Computed values

With hybrid DFT (HSE06), we obtain for delafossite AgAlO2 in R-3m, rhombohedral a unit-cell parameter a of 2.889 Å, a cell parameter along the c axis of 18.33 Å, a theoretical density of 6.277 g/cc, a mean distance to the closest neighbouring atom of 1.966 Å, a shortest O–X distance (X in the first shell) of 1.921 Å and a maximum first-shell bond length around oxygen of 2.101 Å. As measured, it has a = 2.89, c = 18.27 Å.
With DFT (r2SCAN), we obtain for Ag3Cu4 in I4/mmm, tetragonal (under biaxial strain of -1% in the (001) plane) a unit-cell parameter a of 2.852 Å, a cell parameter along the c axis of 24.06 Å, a theoretical density of 9.809 g/cc, a mean distance to the closest neighbouring atom of 2.586 Å, a shortest Ag–X distance (X in the first shell) of 2.692 Å and a maximum first-shell bond length around silver of 3.204 Å.
Calculations on C12H16CdN2O8 in C2/m (at 1.5 GPa) with r2SCAN+D3(BJ) yield a unit-cell parameter a of 13.89 Å, a unit cell dimension b of 6.515 Å, a cell parameter along the c axis of 8.431 Å, a theoretical density of 2.080 g/cc, a mean distance to the closest neighbouring atom of 1.138 Å and a shortest C–X distance (X in the first shell) of 1.080 Å.
Calculations on Hf2TiSiC4 in P3m1, trigonal (40% unlike-species pairs, P3m1 ordering) with hybrid DFT (HSE06) yield a unit-cell parameter a of 3.447 Å, a cell parameter along the c axis of 10.58 Å, a theoretical density of 7.337 g/cc and a mean distance to the closest neighbouring atom of 1.989 Å.
Calculations on N in P42/mnm, tetragonal with rev-vdW-DF2 (remark: doubtful) yield a unit-cell parameter a of 3.948 Å.
With DFT (r2SCAN), we obtain for SrZn2F6 in C2/m a unit-cell parameter a of 10.21 Å, a unit cell dimension b of 4.012 Å, a cell parameter along the c axis of 7.397 Å, a theoretical density of 4.174 g/cc, a mean distance to the closest neighbouring atom of 2.046 Å and a β (conventional cell) of 119.2 degrees.
Calculations on TaTiRu2 in Pmma (+1% biaxial strain in the (010) plane) with DFT (r2SCAN) yield a unit-cell parameter a of 4.463 Å, a unit cell dimension b of 4.374 Å, a cell parameter along the c axis of 6.383 Å, a theoretical density of 11.49 g/cc, a mean distance to the closest neighbouring atom of 2.578 Å and a shortest Ta–X distance (X in the first shell) of 2.588 Å.
With hybrid DFT (HSE06), we obtain for In3GaAl4SbAs7 in Pm a unit-cell parameter a of 7.226 Å, a unit cell dimension b of 4.161 Å, a cell parameter along the c axis of 13.84 Å, a theoretical density of 4.737 g/cc, a mean distance to the closest neighbouring atom of 2.512 Å and a β (conventional cell) of 100.2 degrees.
Calculations on CdSc2Zr in P4/mmm, tetragonal (under biaxial strain of +0.75% in the (001) plane) with DFT (r2SCAN) yield a unit-cell parameter a of 3.323 Å, a cell parameter along the c axis of 8.350 Å, a theoretical density of 5.287 g/cc, a mean distance to the closest neighbouring atom of 3.118 Å, a shortest Zr–X distance (X in the first shell) of 3.195 Å and a maximum first-shell bond length around zirconium of 3.323 Å.
Calculations on AgZnBi in C2/m with DFT (r2SCAN) yield a unit-cell parameter a of 8.116 Å, a unit cell dimension b of 4.591 Å, a cell parameter along the c axis of 8.139 Å, a theoretical density of 9.297 g/cc, a mean distance to the closest neighbouring atom of 2.755 Å and a β (conventional cell) of 115.8 degrees.
Calculations on NaNbS2 in P-6m2, hexagonal with hybrid DFT (HSE06) yield a unit-cell parameter a of 3.385 Å, a cell parameter along the c axis of 7.155 Å, a theoretical density of 4.211 g/cc and a mean distance to the closest neighbouring atom of 2.574 Å.
With hybrid DFT (HSE06), we obtain for Ag2CdSiSeTe3 in Cm, monoclinic (50% unlike-species pairs, P1 ordering) a unit-cell parameter a of 8.817 Å, a unit cell dimension b of 8.689 Å, a cell parameter along the c axis of 7.686 Å, a theoretical density of 5.633 g/cc and a mean distance to the closest neighbouring atom of 2.532 Å.
Calculations on Mo4W5 in C2/m, monoclinic (under biaxial strain of -3% in the (001) plane) with DFT (r2SCAN) yield a unit-cell parameter a of 9.200 Å, a unit cell dimension b of 4.342 Å, a cell parameter along the c axis of 8.248 Å, a theoretical density of 15.73 g/cc, a mean distance to the closest neighbouring atom of 2.658 Å and a shortest Mo–X distance (X in the first shell) of 2.654 Å.
Calculations on HgSnS in Cmcm (at 1 GPa) with r2SCAN+rVV10 yield a unit-cell parameter a of 3.741 Å, a unit cell dimension b of 14.03 Å, a cell parameter along the c axis of 5.832 Å, a theoretical density of 7.623 g/cc, a mean distance to the closest neighbouring atom of 2.698 Å and a shortest Hg–X distance (X in the first shell) of 2.916 Å.
With DFT (r2SCAN), we obtain for Hg4Zn3Se2Te5 in R3m, rhombohedral a unit-cell parameter a of 4.423 Å, a cell parameter along the c axis of 76.29 Å, a theoretical density of 6.915 g/cc, a mean distance to the closest neighbouring atom of 2.659 Å, a shortest Hg–X distance (X in the first shell) of 2.650 Å and a maximum first-shell bond length around mercury of 2.832 Å.
With hybrid DFT (HSE06), we obtain for tetragonal SrSnO3 in I4/mcm, tetragonal (P = 3 GPa) a unit-cell parameter a of 5.637 Å, a cell parameter along the c axis of 8.177 Å, a theoretical density of 6.502 g/cc, a mean distance to the closest neighbouring atom of 2.147 Å, a shortest Sr–X distance (X in the first shell) of 2.578 Å and a maximum first-shell bond length around strontium of 2.818 Å. When SrSnO3 (perovskite, Pnma) at ambient pressure is measured, the density is 6.434 g/cm³ (from unit-cell volume).
With HSE06+D3, we obtain for Ge2H8N2 in P21/c, monoclinic (P = 2 GPa) a unit-cell parameter a of 5.187 Å, a unit cell dimension b of 5.954 Å, a cell parameter along the c axis of 8.144 Å, a theoretical density of 2.600 g/cc, a mean distance to the closest neighbouring atom of 1.269 Å and a mean bond length between the Ge site and its 2 nearest neighbours of 1.524 Å.
Calculations on InAl5As3Sb3 in P3m1, trigonal with DFT (r2SCAN) yield a unit-cell parameter a of 4.245 Å, a cell parameter along the c axis of 20.82 Å, a theoretical density of 4.292 g/cc and a mean distance to the closest neighbouring atom of 2.553 Å.
Calculations on FeIrPt6 in I4/mmm (+2% biaxial strain in the (001) plane) with DFT (PBEsol) yield a unit-cell parameter a of 3.938 Å, a cell parameter along the c axis of 15.25 Å, a theoretical density of 19.92 g/cc, a mean distance to the closest neighbouring atom of 2.704 Å, a shortest Ir–X distance (X in the first shell) of 2.678 Å and a maximum first-shell bond length around iridium of 2.784 Å.
With r2SCAN+rVV10, we obtain for ZrTiSnS6 in P3m1, trigonal a unit-cell parameter a of 3.592 Å, a cell parameter along the c axis of 17.51 Å, a theoretical density of 3.820 g/cc and a mean distance to the closest neighbouring atom of 2.522 Å.
With rVV10, we obtain for C9H11NO3 in P1, triclinic (P = 2 GPa) a unit-cell parameter a of 4.613 Å, a unit cell dimension b of 6.338 Å, a cell parameter along the c axis of 6.906 Å, a theoretical density of 1.538 g/cc, a mean distance to the closest neighbouring atom of 1.134 Å and a shortest N–X distance (X in the first shell) of 1.030 Å. As measured, C9H11NO3 (P1) has a = 4.801, b = 6.552, c = 7.505 Å (single crystal, 173 K, single-crystal X-ray diffraction, on the paper's own axes).
With DFT (PBEsol), we obtain for SrOsFeO6 in P-31m, trigonal (remark: not the ground state) a unit-cell parameter a of 5.101 Å, a cell parameter along the c axis of 10.52 Å, a theoretical density of 6.021 g/cc and a mean distance to the closest neighbouring atom of 1.960 Å.
Calculations on Hf2TaSe3Te3 in P3m1, trigonal with r2SCAN+rVV10 yield a unit-cell parameter a of 3.759 Å, a cell parameter along the c axis of 19.67 Å, a theoretical density of 7.985 g/cc and a mean distance to the closest neighbouring atom of 2.737 Å.
With DFT (r2SCAN), we obtain for Sc3Ni2Hg in P4/mmm, tetragonal (remark: doubtful: the k-mesh, or the interpolation on it, may be too coarse) a unit-cell parameter a of 3.179 Å and a cell parameter along the c axis of 10.37 Å.